DFT results

DFT-r2SCAN run on Ti5Si4 (titanium silicide) (space group Pnma) finished: G = 101.4 GPa, E-modulus = 248 GPa [experiment: Ti5Si4 (P41212): Young's modulus = 241 GPa (polycrystal, nanoindentation at 50 mN)]
DFT-r2SCAN run on ZrTiVMn3 (space group P-3m1) finished: G = 66 GPa, E-modulus = 153 GPa
DFT-r2SCAN run on LaNiGe3 (lanthanum nickel germanide) (space group I4mm) finished: G = 52 GPa, E-modulus = 133 GPa
r2SCAN+rVV10 run on beta-Mg3As2 (space group P-3m1) finished: G = 28 GPa, E-modulus = 73 GPa
r2SCAN+U run on RbCuCoF6 (rubidium copper cobalt fluoride) (space group P1) finished: G = 22 GPa, E-modulus = 55 GPa
DFT-r2SCAN run on V7Ni intermetallic (space group Pm-3) finished: G = 78 GPa, E-modulus = 208 GPa
DFT-r2SCAN run on Fe8NH (space group P4/mmm) finished: G = 85 GPa, E-modulus = 219 GPa
r2SCAN+U run on PrCuO3 (praseodymium copper oxide) (space group R-3c) finished: G = 86 GPa, E-modulus = 224 GPa
DFT-r2SCAN run on NiAl3O6 (nickel aluminum oxide) (space group P1) finished: G = 133.5 GPa, E-modulus = 339 GPa
DFT-r2SCAN run on NaInGe (sodium indium germanide) (space group P4/nmm) finished: G = 13 GPa, E-modulus = 35 GPa
DFT-r2SCAN run on pyrite-type OsTe2 finished: G = 98.2 GPa, E-modulus = 239 GPa
r2SCAN+U run on Cr2GeO6 (space group P42/mnm) finished: G = 124 GPa, E-modulus = 320 GPa
DFT-r2SCAN run on V5S8 (vanadium sulfide) (space group C2/m) finished: G = 51 GPa, E-modulus = 124 GPa
DFT-r2SCAN run on Ni4Pd4Ag (space group I4/mmm) finished: G = 60 GPa, E-modulus = 162 GPa
DFT-r2SCAN run on SrCa2H6 (strontium calcium hydride) (space group Pnma) finished: G = 31 GPa, E-modulus = 76 GPa
DFT-r2SCAN run on LiI (space group P63/mmc) finished: G = 12 GPa, E-modulus = 30 GPa [experiment: LiI (NaCl structure, Fm-3m): Young's modulus = 27.45 GPa (polycrystal, 298 K, Voigt-Reuss-Hill average of single-crystal constants, from single-crystal elastic constants); LiI (rock salt, Fm-3m): shear modulus = 10.89 GPa (single crystal, 295 K, Hill average of single-crystal constants, ultrasonic pulse)]